| formula | symmetry | system | functional | remark | result | observed |
|---|---|---|---|---|---|---|
| orthorhombic Cu3Ni3Sn2 | Fmmm | (100) biaxial strain, ε_∥ = +3%, ε_⊥ = 0 | r²SCAN | - | mean distance to the nearest neighbour 2.657 Å; shortest distance from Cu to its first shell of neighbours 2.657 Å; longest distance from Cu to its first shell of neighbours 2.768 Å | - |
| cubic CuBC4N4 | P-43m | -3% axial strain in the [001] direction | GGA-PBEsol | - | calculated smallest direct gap 3.411 eV | - |
| rhombohedral Mg2Zn3S5 | R3m | - | PET-MAD-S 1.6 (machine-learned potential) | - | volume 20.8 Å³ per atom | - |
| Fe3PtCo2 | Cmmm | - | MACE-MPA-0 (machine-learned potential) | doubtful: it relaxed to a cell whose proportions differ from the given one's by over 8% | formation energy -0.06 eV per atom | - |
| tetragonal MgLaPt | P4/nmm | - | MACE-MPA-0 (machine-learned potential) | - | formation energy -0.88 eV per atom | - |
| cubic BN | F-43m | -0.5% isotropic strain within the (111) plane | HSE | - | calculated smallest direct gap 10.55 eV | BN (hexagonal (h-BN), P63/mmc): smallest direct gap = 6.4 eV (film, 300 K, photocurrent spectroscopy) |
| β-Ga2O3 | - | +2% axial strain along [010] at fixed cross-section | HSE | - | calculated band gap 4.01 eV | unstrained Ga2O3 (C2/m): band gap = 4.9 eV (direct) |
| monoclinic Mg2HgZnSeTe3 | Cm | - | SOGGA | - | mean electron effective mass 0.06 electron masses | - |
| cubic Cd3Sn | Pm-3m | - | PET-OMat-S (machine-learned potential) | - | lowest optical phonon at the zone centre (negative if imaginary) 52.05 cm⁻¹ | - |
| CuAlS2 | P63/mmc | - | GGA-PBEsol | - | volume 18.2 Å³ per atom | CuAlS2 (I-42d): volume = 18.38 Å³/atom (diffraction) |
| orthorhombic La4O4TeS | Cmmm | (100) biaxial strain, ε_∥ = +1.6%, ε_⊥ = 0 | B3PW91 | - | calculated smallest direct gap 3.736 eV | - |
| tetragonal ZnY2 | P4/mmm | - | GGA-PBEsol | - | volume 24.9 Å³ per atom | - |